How well do first-principles methods describe C5H8N4OS (P21/c)?

Volume: expt.: 10.23 Å³/atom (293 K, diffraction) | calculated: r2SCAN+rVV10 9.64 Å³/atom